Relaxed structures from a DFT study of Cd on Si's site in HfSiO4 (I41/amd)

They can include metastable forms and reference structures, such as a clean host or a free molecule. Learned potentials proposed many of the starting structures, and made any amorphous part.

A periodic cell (CdHf16O64Si15, charge +2), relaxed in DD-RSH-CAM:
96
Lattice="6.5812 -6.5812 5.9708 6.5812 6.5812 5.9708 -6.5812 -6.5812 5.9708" pbc="T T T"
O -1.19 -1.606 2.603
O 1.185 -1.611 2.616
O 1.382 1.382 3.587
Si -0.008 -1.628 3.716
Hf 3.365 1.533 3.885
O 3.266 -2.908 4.14
O 3.35 -0.517 4.168
O -0.001 -2.858 4.767
O -0.059 -0.466 4.821
Hf 0.008 -4.929 5.225
Si 3.272 -1.717 5.227
O 4.444 -5.07 5.527
O -2.121 -4.98 5.599
O 2.064 -4.963 5.618
O 4.572 1.607 5.696
O -4.626 -4.96 5.815
O 2.162 1.632 5.777
O 2.071 -1.671 6.302
O 4.48 -1.678 6.295
Si -3.267 -5.01 6.717
Si 3.285 -4.984 6.678
Hf -0.002 -1.643 6.699
Hf 6.497 -1.471 6.666
Hf 6.579 4.77 6.734
Si 3.381 1.626 6.793
O 6.084 -4.102 7.044
O -0.014 -6.145 7.124
O -0.028 -3.726 7.121
O 6.605 0.464 7.111
O 6.601 2.822 7.12
O 3.271 -3.758 7.736
O -3.227 -6.181 7.81
O 3.236 -6.171 7.78
O -3.23 -3.742 7.752
O 3.365 0.414 7.847
O 3.384 2.839 7.845
O 5.659 -5.21 7.863
Cd 7.799 -3.805 8.127
Hf -3.276 -8.255 8.198
Hf 3.273 -8.237 8.212
Si -0.004 -4.937 8.188
Hf 3.262 -1.68 8.218
Si 6.594 1.639 8.219
O -1.2 -8.268 8.621
O 1.204 -8.251 8.634
O 7.751 -1.666 8.592
O 5.373 -1.615 8.588
O -1.182 -1.585 8.665
O 1.205 -1.6 8.659
O 5.348 -4.811 9.13
O -1.171 -4.937 9.3
O 1.204 -4.925 9.264
O 5.396 1.634 9.279
O 7.801 1.622 9.261
Si -0.004 -8.235 9.692
Hf 3.254 -4.953 9.663
Si 0.02 -1.597 9.746
Si 6.536 -1.623 9.704
Hf 3.326 1.624 9.701
Hf 9.852 1.615 9.659
O 3.276 -9.464 10.147
O 3.273 -7.049 10.118
O 3.277 -2.857 10.09
O 9.863 -2.885 10.1
O 9.845 -0.479 10.081
O 3.262 -0.443 10.146
O 6.599 -2.868 10.713
O -0.018 -9.408 10.827
O -0.014 -7.01 10.758
O 0.013 -2.843 10.778
O 6.572 -0.433 10.77
O 0.004 -0.426 10.904
Hf -0.071 -11.485 11.004
Hf 0.05 -4.92 11.137
Si 3.264 -8.249 11.205
Hf 6.71 -4.978 11.15
Si 3.279 -1.668 11.192
Si 9.866 -1.68 11.18
O 4.537 -4.94 11.507
O 2.109 -4.943 11.588
O 11.087 -1.663 12.247
O 2.045 -8.273 12.284
O 4.479 -8.227 12.283
O 2.072 -1.675 12.274
O 4.496 -1.677 12.253
O 8.67 -1.674 12.267
Si 3.357 -4.935 12.622
Hf 6.582 -1.658 12.674
O 6.621 -6.153 13.077
O 6.625 -3.725 13.06
O 3.332 -6.145 13.711
O 3.324 -3.748 13.72
Si 6.623 -4.93 14.11
Hf 3.388 -8.174 14.179
O 5.401 -4.93 15.181
O 7.798 -4.923 15.236

A periodic cell (CdHf16O64Si15, charge +1, net moment 1 μB), relaxed in DD-RSH-CAM:
96
Lattice="6.5812 -6.5812 5.9708 6.5812 6.5812 5.9708 -6.5812 -6.5812 5.9708" pbc="T T T"
O -1.194 -1.661 2.632
O 1.178 -1.606 2.624
Si -0.005 -1.649 3.735
O 1.385 1.346 3.671
Hf 3.356 1.561 3.888
O 3.273 -2.889 4.132
O 3.33 -0.502 4.153
O 0.014 -2.881 4.774
O -0.052 -0.499 4.861
Hf 0.02 -4.933 5.215
Si 3.254 -1.696 5.218
O 4.481 -5.044 5.576
O -2.102 -4.942 5.624
O 2.09 -4.931 5.631
O -4.571 -4.981 5.732
O 4.563 1.617 5.698
O 2.159 1.65 5.822
O 2.063 -1.678 6.31
O 4.455 -1.623 6.273
Hf 6.51 -1.603 6.547
Si -3.279 -4.988 6.716
Si 3.311 -4.968 6.697
O 6.307 -3.61 6.719
Hf -0.007 -1.646 6.735
Hf 6.573 4.77 6.737
Si 3.386 1.634 6.813
O -0.008 -6.117 7.094
O -0.018 -3.711 7.132
O 6.605 0.43 7.108
O 6.601 2.81 7.136
O -3.264 -6.176 7.79
O 3.215 -6.161 7.782
O -3.331 -3.75 7.777
O 3.335 -3.761 7.777
O 3.369 0.422 7.862
O 3.403 2.848 7.858
Hf -3.286 -8.241 8.185
Hf 3.283 -8.229 8.2
O 5.753 -5.672 8.171
Si -0.013 -4.927 8.184
Cd 7.58 -3.995 8.168
Hf 3.288 -1.667 8.217
Si 6.597 1.591 8.213
O -1.211 -8.147 8.525
O 1.211 -8.129 8.529
O 7.781 -1.728 8.606
O 5.362 -1.637 8.591
O -1.194 -1.578 8.677
O 1.202 -1.59 8.677
O 5.354 -5.166 9.284
O -1.188 -4.93 9.283
O 1.19 -4.922 9.264
O 5.403 1.613 9.291
O 7.806 1.606 9.268
Si -0.001 -8.119 9.568
Hf 3.215 -4.96 9.688
Si 6.549 -1.649 9.67
Hf 3.316 1.627 9.723
Hf 9.866 1.619 9.68
Si 0.009 -1.563 9.767
O 3.268 -9.45 10.133
O 3.281 -7.044 10.115
O 3.27 -2.871 10.096
O 9.904 -2.883 10.112
O 3.27 -0.453 10.142
O 9.851 -0.472 10.091
O 0.012 -9.351 10.553
O -0.014 -6.967 10.701
O 6.565 -2.907 10.683
O 0.001 -2.829 10.79
O 6.591 -0.461 10.753
O 0 -0.402 10.931
Hf -0.052 -11.35 11.047
Si 3.278 -8.244 11.199
Hf 6.7 -5.001 11.22
Hf 0.032 -4.926 11.168
Si 3.271 -1.674 11.185
Si 9.881 -1.674 11.177
O 4.515 -4.939 11.546
O 2.097 -4.942 11.597
O 4.489 -1.682 12.231
O 8.674 -1.694 12.237
O 4.482 -8.253 12.29
O 2.063 -8.235 12.256
O 2.068 -1.68 12.272
O 11.086 -1.651 12.265
Si 3.336 -4.939 12.648
Hf 6.58 -1.641 12.62
O 6.606 -6.138 13.106
O 6.607 -3.707 13.078
O 3.318 -6.147 13.729
O 3.303 -3.744 13.734
Si 6.614 -4.908 14.141
Hf 3.335 -8.2 14.176
O 5.387 -4.913 15.195
O 7.81 -4.912 15.227

A periodic cell (CdHf16O64Si15, charge -1, net moment 1 μB), relaxed in DD-RSH-CAM with forces of up to 0.13 eV/Å left:
96
Lattice="6.5812 -6.5812 5.9708 6.5812 6.5812 5.9708 -6.5812 -6.5812 5.9708" pbc="T T T"
O -1.198 -1.611 2.649
O 1.223 -1.574 2.689
Si -0.005 -1.629 3.731
Hf 3.474 1.637 3.741
O 1.456 1.366 3.857
O 3.399 -0.44 4.142
O 3.299 -2.844 4.154
O 0 -2.869 4.775
O -0.06 -0.49 4.878
Hf 0.009 -4.943 5.206
Si 3.305 -1.634 5.214
O 4.47 -4.963 5.602
O -4.464 -4.919 5.604
O 4.506 1.647 5.642
O -2.066 -4.934 5.659
O 2.088 -4.938 5.661
O 2.041 1.723 5.786
O 2.089 -1.629 6.271
O 4.49 -1.6 6.293
Hf 6.578 -1.623 6.59
Hf 6.587 5.008 6.65
Si -3.294 -4.941 6.704
Si 3.317 -4.939 6.724
O 6.506 -3.552 6.742
Hf 0.001 -1.67 6.695
Si 3.32 1.658 6.749
O 6.638 -6.219 6.855
O 0.036 -6.138 7.095
O 0.037 -3.742 7.1
O 6.585 0.463 7.134
O 6.591 2.865 7.144
O -3.302 -6.135 7.791
O 3.332 -6.14 7.793
O -3.35 -3.756 7.807
O 3.347 -3.726 7.782
O 3.32 0.442 7.802
O 3.345 2.861 7.814
Hf -3.297 -8.223 8.207
Hf 3.318 -8.205 8.196
Si 0.082 -4.942 8.174
Hf 3.311 -1.657 8.197
Si 6.576 1.661 8.21
Cd 6.786 -4.741 8.284
O -1.202 -8.138 8.547
O 1.226 -8.138 8.55
O -1.214 -1.727 8.579
O 1.214 -1.702 8.574
O 5.369 -1.666 8.626
O 7.786 -1.728 8.615
O -1.129 -4.933 9.238
O 1.253 -4.93 9.263
O 5.373 1.64 9.289
O 7.771 1.64 9.302
Si 0.011 -8.149 9.606
O 5.295 -4.98 9.63
Si 0.002 -1.694 9.638
Si 6.579 -1.675 9.683
Hf 3.29 1.649 9.706
Hf 9.858 1.64 9.742
Hf 3.341 -4.939 9.764
O 3.298 -9.427 10.108
O 3.281 -7.024 10.129
O 9.91 -2.877 10.114
O 3.276 -2.85 10.12
O 9.866 -0.469 10.108
O 3.288 -0.441 10.114
O 0.016 -9.386 10.576
O -0.011 -0.465 10.636
O 0.004 -6.968 10.718
O 0.009 -2.877 10.737
O 6.591 -0.456 10.748
O 6.597 -2.869 10.778
Hf -0.009 -11.51 11.163
Si 3.293 -8.231 11.187
Hf 0.039 -4.911 11.207
Si 9.883 -1.667 11.183
Si 3.292 -1.646 11.185
Hf 6.468 -4.97 11.321
O 2.058 -4.933 11.642
O 4.442 -4.936 11.795
O 8.678 -1.663 12.246
O 4.501 -1.65 12.248
O 4.482 -8.256 12.276
O 2.092 -8.204 12.254
O 2.1 -1.663 12.266
O 11.08 -1.663 12.253
Hf 6.594 -1.642 12.647
Si 3.204 -4.935 12.772
O 6.543 -3.714 13.15
O 6.549 -6.162 13.158
O 3.202 -6.153 13.817
O 3.206 -3.724 13.824
Hf 3.275 -8.233 14.173
Si 6.565 -4.933 14.205
O 5.342 -4.939 15.243
O 7.799 -4.937 15.23

A periodic cell (CdHf16O64Si15, charge -3, net moment 1 μB), relaxed in DD-RSH-CAM with forces of up to 0.21 eV/Å left:
96
Lattice="6.5812 -6.5812 5.9708 6.5812 6.5812 5.9708 -6.5812 -6.5812 5.9708" pbc="T T T"
O 1.254 -1.759 2.571
O -1.109 -1.438 2.656
Si 0.144 -1.265 3.764
Hf 3.272 1.551 3.767
O 1.034 0.232 3.884
O 3.482 -0.502 4.108
O 3.298 -2.881 4.169
O 0.161 -2.702 4.765
Hf 0.033 -4.833 5.181
Si 3.299 -1.654 5.209
O 4.468 -4.968 5.605
O -4.436 -4.882 5.6
O -2.046 -4.918 5.643
O 4.491 1.636 5.638
O 2.087 1.702 5.64
O 2.09 -4.939 5.65
O 2.078 -1.556 6.258
O 4.474 -1.622 6.303
Hf 6.565 -1.65 6.615
Si -3.264 -4.938 6.701
Si 3.31 -4.926 6.721
Hf -0.066 -1.661 6.702
Si 3.285 1.683 6.71
Hf 6.624 5.039 6.711
O 6.493 -3.581 6.848
O 6.685 -6.171 6.897
O 0.014 -6.127 7.101
O 0.001 -3.736 7.095
O 6.571 0.461 7.141
O 6.55 2.857 7.105
O -3.313 -6.159 7.758
O 3.318 -6.117 7.803
O -3.318 -3.769 7.809
O 3.303 -3.698 7.755
O 3.288 0.48 7.79
O 3.328 2.888 7.784
Hf -3.298 -8.252 8.177
Hf 3.392 -8.173 8.22
Si 0.005 -4.937 8.188
Hf 3.295 -1.632 8.181
Si 6.579 1.682 8.19
Cd 7.198 -4.716 8.42
O -1.168 -8.187 8.538
O 1.262 -8.144 8.584
O -1.21 -1.691 8.61
O 1.224 -1.689 8.596
O 7.778 -1.682 8.613
O 5.358 -1.615 8.635
O -1.224 -4.918 9.241
O 1.198 -4.912 9.264
O 5.387 1.705 9.287
O 7.788 1.66 9.273
O 5.321 -4.886 9.518
Si 0.027 -8.162 9.619
Hf 3.387 -4.92 9.745
Si 0.014 -1.667 9.661
Si 6.574 -1.637 9.693
Hf 9.881 1.63 9.717
Hf 3.291 1.673 9.689
O 3.343 -9.405 10.091
O 9.909 -2.871 10.123
O 3.292 -2.826 10.091
O 9.879 -0.461 10.119
O 3.305 -0.412 10.104
O 3.287 -7.013 10.158
O 0.009 -9.385 10.625
O 0.011 -0.431 10.649
O -0.014 -6.972 10.717
O 0.005 -2.858 10.742
O 6.605 -0.4 10.741
O 6.605 -2.823 10.786
O 5.939 -7.126 11.062
Hf -0.003 -11.503 11.237
Si 3.294 -8.235 11.206
Hf 6.491 -5.097 11.219
Hf -0.005 -4.901 11.18
Si 9.903 -1.665 11.192
Si 3.317 -1.631 11.161
O 2.047 -4.928 11.64
O 4.445 -4.915 11.741
O 2.053 -8.206 12.229
O 2.121 -1.663 12.223
O 4.517 -1.641 12.23
O 8.704 -1.635 12.259
O 11.101 -1.643 12.269
O 4.388 -8.418 12.377
Hf 6.62 -1.643 12.644
Si 3.22 -4.954 12.737
O 6.596 -3.71 13.127
O 6.618 -6.149 13.179
O 3.233 -6.173 13.788
O 3.252 -3.751 13.803
Hf 3.267 -8.274 14.199
Si 6.593 -4.905 14.199
O 5.361 -4.925 15.237
O 7.814 -4.892 15.249

A periodic cell (CdHf16O64Si15, charge -4), relaxed in DD-RSH-CAM with forces of up to 0.16 eV/Å left:
96
Lattice="6.5812 -6.5812 5.9708 6.5812 6.5812 5.9708 -6.5812 -6.5812 5.9708" pbc="T T T"
O 1.24 -1.814 2.545
O -1.113 -1.46 2.66
Si 0.147 -1.306 3.778
Hf 3.195 1.543 3.759
O 1.098 0.062 3.977
O 3.522 -0.511 4.101
O 3.288 -2.884 4.171
O 0.156 -2.723 4.772
Hf 0.03 -4.837 5.185
Si 3.291 -1.648 5.205
O 4.463 -4.978 5.599
O -4.433 -4.859 5.613
O -2.048 -4.939 5.632
O 2.087 -4.938 5.648
O 4.497 1.643 5.653
O 2.091 1.692 5.657
O 2.081 -1.568 6.272
O 4.469 -1.617 6.299
Hf 6.558 -1.655 6.616
Si -3.253 -4.931 6.71
Si 3.307 -4.929 6.717
Hf -0.08 -1.645 6.694
Si 3.294 1.682 6.715
Hf 6.623 5.06 6.728
O 6.437 -3.581 6.85
O 6.698 -6.153 6.932
O 0.01 -6.12 7.104
O -0.006 -3.729 7.1
O 6.566 0.459 7.137
O 6.542 2.857 7.091
O 3.301 -3.699 7.748
O -3.321 -6.161 7.754
O 3.304 -6.125 7.791
O -3.208 -3.751 7.793
O 3.296 0.481 7.798
O 3.324 2.888 7.79
Hf -3.31 -8.245 8.179
Hf 3.391 -8.173 8.223
Si -0.006 -4.931 8.197
Hf 3.293 -1.635 8.175
Si 6.58 1.685 8.179
O -1.168 -8.194 8.537
Cd 7.274 -4.588 8.473
O 1.265 -8.142 8.583
O -1.206 -1.663 8.609
O 1.227 -1.682 8.605
O 5.354 -1.604 8.632
O 7.775 -1.638 8.618
O -1.221 -4.921 9.256
O 1.2 -4.906 9.262
O 5.389 1.711 9.279
O 7.791 1.664 9.26
O 5.305 -4.947 9.467
Si 0.028 -8.165 9.615
Hf 3.393 -4.924 9.745
Si 0.014 -1.657 9.665
Si 6.566 -1.62 9.696
Hf 9.886 1.631 9.706
Hf 3.294 1.675 9.696
O 3.351 -9.404 10.098
O 9.919 -2.862 10.122
O 3.299 -2.822 10.088
O 9.879 -0.455 10.119
O 3.3 -0.409 10.105
O 3.261 -7.015 10.157
O 0.016 -9.389 10.618
O -0.009 -6.98 10.72
O 0 -2.849 10.739
O 0.01 -0.425 10.66
O 6.602 -0.375 10.735
O 6.548 -2.783 10.809
O 5.875 -7.144 11.046
Hf 6.534 -5.134 11.115
Si 3.291 -8.233 11.21
Hf -0.022 -4.898 11.17
Si 9.9 -1.662 11.192
Si 3.314 -1.628 11.16
Hf -0.002 -11.503 11.268
O 2.048 -4.926 11.641
O 4.454 -4.897 11.717
O 2.047 -8.225 12.232
O 2.113 -1.661 12.213
O 4.502 -1.625 12.242
O 8.698 -1.636 12.254
O 11.096 -1.633 12.272
O 4.379 -8.404 12.386
Hf 6.607 -1.65 12.642
Si 3.238 -4.949 12.724
O 6.609 -3.696 13.14
O 6.641 -6.153 13.165
O 3.248 -6.169 13.779
O 3.268 -3.748 13.796
Hf 3.264 -8.283 14.203
Si 6.603 -4.908 14.185
O 5.367 -4.934 15.226
O 7.819 -4.902 15.249

A periodic cell (CdHf16O64Si15, charge -1, net moment 1 μB), relaxed in DD-RSH-CAM with forces of up to 0.17 eV/Å left:
96
Lattice="6.5812 -6.5812 5.9708 6.5812 6.5812 5.9708 -6.5812 -6.5812 5.9708" pbc="T T T"
O -1.189 -1.608 2.641
O 1.223 -1.6 2.68
Si 0 -1.63 3.73
O 1.378 1.338 3.712
Hf 3.361 1.616 3.821
O 3.372 -0.462 4.143
O 3.303 -2.862 4.163
O 0.002 -2.868 4.778
O -0.071 -0.494 4.873
Hf 0.006 -4.937 5.221
Si 3.296 -1.647 5.221
O 4.449 -5.014 5.568
O -4.489 -4.898 5.632
O -2.082 -4.923 5.663
O 2.076 -4.941 5.664
O 4.54 1.639 5.674
O 2.121 1.683 5.798
O 2.082 -1.64 6.279
O 4.481 -1.571 6.299
Hf 6.56 -1.583 6.62
Si -3.3 -4.951 6.722
Si 3.314 -4.944 6.713
O 6.283 -3.566 6.73
Hf -0.007 -1.666 6.696
Hf 6.596 5.011 6.678
Si 3.355 1.656 6.785
O 6.64 -6.178 6.863
O 0.011 -6.139 7.112
O 0.008 -3.741 7.114
O 6.593 0.466 7.143
O 6.598 2.873 7.146
O -3.282 -6.16 7.781
O 3.335 -6.133 7.801
O -3.404 -3.765 7.823
O 3.343 -3.721 7.763
O 3.353 0.443 7.844
O 3.382 2.868 7.842
Hf -3.288 -8.225 8.206
Hf 3.319 -8.205 8.207
Si 0.035 -4.94 8.197
Cd 6.918 -4.606 8.207
Hf 3.3 -1.65 8.207
Si 6.584 1.673 8.216
O -1.194 -8.171 8.568
O 1.23 -8.142 8.57
O 7.76 -1.766 8.59
O -1.219 -1.715 8.592
O 1.209 -1.693 8.582
O 5.364 -1.645 8.632
O -1.172 -4.931 9.27
O 1.235 -4.926 9.266
O 5.386 1.649 9.3
O 7.783 1.646 9.299
O 5.347 -4.883 9.55
Si 0.018 -8.17 9.628
Si 0 -1.689 9.648
Hf 3.373 -4.929 9.736
Si 6.574 -1.663 9.691
Hf 9.858 1.631 9.715
Hf 3.296 1.655 9.725
O 3.293 -9.419 10.116
O 3.298 -7.016 10.133
O 9.891 -2.873 10.128
O 3.276 -2.844 10.111
O 9.841 -0.476 10.094
O 3.28 -0.434 10.136
O 0.045 -9.404 10.613
O 0.001 -6.985 10.739
O -0.011 -0.459 10.651
O 6.602 -0.444 10.75
O 0.012 -2.862 10.754
O 6.627 -2.851 10.781
Hf -0.031 -11.531 11.128
Si 3.283 -8.225 11.194
Hf 0.045 -4.899 11.192
Si 3.293 -1.65 11.191
Si 9.881 -1.661 11.19
Hf 6.574 -4.975 11.255
O 2.081 -4.931 11.63
O 4.484 -4.955 11.732
O 4.509 -1.663 12.247
O 4.468 -8.265 12.289
O 2.07 -8.215 12.255
O 2.1 -1.667 12.272
O 8.687 -1.65 12.268
O 11.089 -1.645 12.251
Si 3.254 -4.944 12.736
Hf 6.598 -1.647 12.659
O 6.578 -6.165 13.135
O 6.582 -3.717 13.128
O 3.228 -6.163 13.791
O 3.251 -3.734 13.801
Hf 3.28 -8.244 14.176
Si 6.588 -4.937 14.177
O 5.359 -4.946 15.22
O 7.808 -4.942 15.226

A periodic cell (CdHf16O64Si15), relaxed in DD-RSH-CAM with forces of up to 0.24 eV/Å left:
96
Lattice="6.5812 -6.5812 5.9708 6.5812 6.5812 5.9708 -6.5812 -6.5812 5.9708" pbc="T T T"
O -1.194 -1.606 2.641
O 1.207 -1.605 2.679
Si -0.011 -1.628 3.739
O 1.337 1.327 3.703
Hf 3.387 1.608 3.795
O 3.347 -0.461 4.149
O 3.293 -2.865 4.161
O -0.009 -2.861 4.79
O -0.085 -0.484 4.874
Hf 0.003 -4.935 5.226
Si 3.284 -1.653 5.225
O 4.453 -5.023 5.577
O -4.494 -4.901 5.618
O -2.086 -4.921 5.666
O 2.075 -4.945 5.661
O 4.527 1.633 5.664
O 2.1 1.657 5.762
O 2.073 -1.644 6.288
O 4.476 -1.588 6.301
Si -3.311 -4.958 6.713
Si 3.309 -4.948 6.711
O 6.261 -3.601 6.747
Hf -0.017 -1.665 6.708
Hf 6.544 -1.551 6.654
Hf 6.591 4.977 6.703
Si 3.336 1.645 6.767
O 6.703 -6.142 6.895
O 0.011 -6.143 7.118
O 0.006 -3.74 7.118
O 6.592 2.873 7.148
O 6.589 0.473 7.153
O -3.283 -6.158 7.788
O 3.331 -6.131 7.809
O -3.442 -3.778 7.826
O 3.333 -3.729 7.77
O 3.334 0.439 7.833
O 3.352 2.861 7.824
Hf -3.293 -8.238 8.21
Hf 3.306 -8.212 8.209
Si 0.036 -4.941 8.192
Cd 6.94 -4.577 8.211
Hf 3.279 -1.65 8.21
Si 6.577 1.68 8.228
O -1.205 -8.185 8.589
O 1.216 -8.167 8.598
O 7.74 -1.8 8.594
O -1.229 -1.713 8.61
O 1.193 -1.682 8.601
O 5.36 -1.639 8.632
O -1.171 -4.93 9.267
O 1.229 -4.926 9.272
O 5.376 1.656 9.303
O 7.778 1.652 9.303
O 5.375 -4.816 9.526
Si 0.001 -8.182 9.655
Hf 3.331 -4.926 9.715
Si -0.013 -1.687 9.669
Si 6.56 -1.667 9.707
Hf 9.854 1.626 9.716
Hf 3.291 1.652 9.716
O 3.283 -9.418 10.114
O 3.296 -7.013 10.134
O 9.884 -2.885 10.133
O 3.267 -2.847 10.114
O 9.824 -0.484 10.095
O 3.276 -0.437 10.136
O 0.014 -9.419 10.66
O -0.023 -0.461 10.693
O -0.011 -6.991 10.757
O 0.003 -2.865 10.769
O 6.616 -2.849 10.802
O 6.598 -0.442 10.753
Hf -0.03 -11.545 11.104
Si 3.269 -8.224 11.197
Hf 0.034 -4.903 11.194
Si 3.285 -1.652 11.196
Si 9.875 -1.668 11.194
Hf 6.555 -4.965 11.287
O 2.072 -4.934 11.622
O 4.475 -4.961 11.698
O 4.453 -8.274 12.297
O 2.053 -8.215 12.259
O 2.09 -1.67 12.278
O 4.5 -1.661 12.256
O 8.682 -1.654 12.277
O 11.087 -1.641 12.257
Si 3.251 -4.95 12.722
Hf 6.59 -1.645 12.675
O 6.562 -6.165 13.136
O 6.572 -3.724 13.132
O 3.223 -6.165 13.782
O 3.254 -3.744 13.791
Hf 3.277 -8.242 14.183
Si 6.575 -4.943 14.18
O 5.353 -4.955 15.225
O 7.794 -4.946 15.229

A periodic cell (CdHf16O64Si15, net moment 2 μB), relaxed in DD-RSH-CAM with forces of up to 0.12 eV/Å left:
96
Lattice="6.5812 -6.5812 5.9708 6.5812 6.5812 5.9708 -6.5812 -6.5812 5.9708" pbc="T T T"
O -1.197 -1.603 2.633
O 1.204 -1.644 2.672
Si -0.011 -1.639 3.731
O 1.386 1.301 3.732
Hf 3.336 1.585 3.883
O 3.287 -2.889 4.165
O 3.354 -0.492 4.152
O -0.015 -2.869 4.787
O -0.106 -0.487 4.859
Hf -0.003 -4.939 5.225
Si 3.261 -1.676 5.225
O 4.45 -5.043 5.59
O -4.547 -4.957 5.697
O 2.068 -4.953 5.662
O -2.111 -4.93 5.657
O 4.543 1.623 5.705
O 2.137 1.68 5.849
O 2.048 -1.649 6.285
O 4.445 -1.583 6.298
Hf 6.522 -1.602 6.566
Si -3.304 -4.974 6.739
Si 3.298 -4.948 6.718
O 6.238 -3.551 6.718
Hf -0.027 -1.667 6.717
Hf 6.571 4.883 6.684
Si 3.372 1.649 6.825
O 6.641 -6.154 7.022
O -0.018 -6.135 7.109
O -0.018 -3.736 7.124
O 6.587 0.452 7.135
O 6.581 2.846 7.155
O -3.282 -6.179 7.793
O 3.333 -6.134 7.816
O -3.404 -3.764 7.816
O 3.293 -3.733 7.778
O 3.349 0.438 7.875
O 3.4 2.864 7.87
Hf -3.299 -8.237 8.209
Hf 3.298 -8.22 8.211
Si -0.01 -4.94 8.196
Cd 7.308 -4.212 8.21
Hf 3.281 -1.655 8.211
Si 6.578 1.634 8.224
O -1.207 -8.169 8.546
O 1.22 -8.118 8.55
O 7.754 -1.76 8.605
O -1.222 -1.674 8.626
O 1.194 -1.669 8.616
O 5.339 -1.637 8.627
O -1.192 -4.93 9.286
O 1.202 -4.937 9.265
O 5.383 1.627 9.312
O 7.782 1.626 9.297
O 5.365 -4.878 9.396
Si 0.005 -8.146 9.596
Hf 3.239 -4.948 9.736
Si 6.545 -1.661 9.682
Si -0.007 -1.648 9.692
Hf 3.288 1.639 9.745
Hf 9.851 1.618 9.703
O 3.269 -9.428 10.131
O 3.294 -7.022 10.134
O 3.271 -2.868 10.117
O 9.881 -2.882 10.134
O 3.259 -0.45 10.146
O 9.834 -0.477 10.094
O 0.035 -9.381 10.571
O -0.021 -6.975 10.715
O 6.561 -2.903 10.724
O -0.009 -0.447 10.749
O 0 -2.861 10.771
O 6.588 -0.467 10.764
Hf -0.067 -11.44 11.123
Si 3.271 -8.232 11.204
Hf 0.015 -4.923 11.195
Si 3.272 -1.665 11.196
Si 9.868 -1.666 11.187
Hf 6.659 -5.004 11.268
O 2.076 -4.937 11.62
O 4.49 -4.947 11.643
O 4.487 -1.678 12.245
O 4.46 -8.265 12.298
O 2.055 -8.218 12.257
O 2.069 -1.666 12.275
O 8.671 -1.668 12.26
O 11.077 -1.643 12.258
Hf 6.575 -1.648 12.648
Si 3.289 -4.944 12.7
O 6.587 -6.157 13.137
O 6.592 -3.717 13.118
O 3.263 -6.159 13.765
O 3.268 -3.743 13.775
Hf 3.282 -8.236 14.18
Si 6.592 -4.926 14.181
O 5.361 -4.931 15.225
O 7.801 -4.926 15.244

A periodic cell (CdHf16O64Si15), relaxed in HSE06 with forces of up to 0.12 eV/Å left:
96
Lattice="6.5812 -6.5812 5.9708 6.5812 6.5812 5.9708 -6.5812 -6.5812 5.9708" pbc="T T T"
O -1.203 -1.592 2.631
O 1.215 -1.646 2.675
Si -0.011 -1.639 3.732
O 1.377 1.269 3.712
Hf 3.332 1.584 3.873
O 3.362 -0.486 4.148
O 3.291 -2.898 4.166
O -0.02 -2.877 4.788
O -0.117 -0.482 4.864
Hf -0.003 -4.94 5.225
Si 3.261 -1.675 5.225
O 4.454 -5.055 5.586
O -4.556 -4.96 5.695
O 2.06 -4.957 5.662
O -2.103 -4.929 5.653
O 4.547 1.626 5.696
O 2.122 1.684 5.839
O 2.038 -1.646 6.284
O 4.451 -1.574 6.302
Hf 6.521 -1.606 6.576
Si -3.304 -4.974 6.738
Si 3.298 -4.947 6.718
O 6.205 -3.56 6.737
Hf -0.026 -1.667 6.718
Hf 6.571 4.898 6.694
Si 3.368 1.651 6.816
O 6.651 -6.15 7.032
O -0.019 -6.144 7.107
O -0.018 -3.73 7.124
O 6.588 0.445 7.134
O 6.579 2.857 7.154
O -3.275 -6.185 7.796
O 3.345 -6.14 7.819
O -3.391 -3.756 7.818
O 3.291 -3.722 7.775
O 3.346 0.432 7.87
O 3.402 2.873 7.864
Hf -3.297 -8.238 8.215
Hf 3.298 -8.22 8.211
Si -0.007 -4.943 8.197
Cd 7.301 -4.218 8.21
Hf 3.28 -1.653 8.205
Si 6.575 1.637 8.223
O -1.212 -8.172 8.551
O 1.229 -8.116 8.556
O -1.228 -1.672 8.628
O 1.2 -1.669 8.616
O 7.762 -1.747 8.603
O 5.333 -1.631 8.625
O -1.2 -4.93 9.286
O 1.213 -4.939 9.267
O 5.374 1.625 9.313
O 7.788 1.626 9.297
O 5.369 -4.868 9.387
Si 0.007 -8.15 9.604
Hf 3.253 -4.947 9.726
Si 6.544 -1.66 9.683
Si -0.006 -1.644 9.695
Hf 3.288 1.638 9.74
Hf 9.851 1.618 9.702
O 3.268 -9.437 10.129
O 3.298 -7.016 10.134
O 3.274 -2.873 10.113
O 9.878 -2.889 10.13
O 9.83 -0.47 10.09
O 3.256 -0.442 10.143
O 0.04 -9.396 10.581
O -0.018 -6.971 10.725
O 6.558 -2.912 10.726
O 0 -2.862 10.777
O 6.589 -0.459 10.767
O -0.004 -0.434 10.755
Hf -0.07 -11.445 11.133
Si 3.271 -8.234 11.206
Hf 0.017 -4.92 11.195
Si 3.273 -1.664 11.196
Si 9.865 -1.666 11.186
Hf 6.654 -5.007 11.258
O 2.075 -4.937 11.614
O 4.503 -4.941 11.637
O 4.495 -1.681 12.248
O 4.467 -8.269 12.301
O 2.048 -8.221 12.262
O 2.064 -1.663 12.279
O 8.662 -1.669 12.263
O 11.083 -1.639 12.257
Si 3.293 -4.943 12.696
Hf 6.575 -1.649 12.652
O 6.582 -6.165 13.136
O 6.59 -3.709 13.116
O 3.265 -6.165 13.763
O 3.267 -3.737 13.775
Hf 3.283 -8.236 14.181
Si 6.593 -4.926 14.181
O 5.354 -4.936 15.226
O 7.809 -4.928 15.246
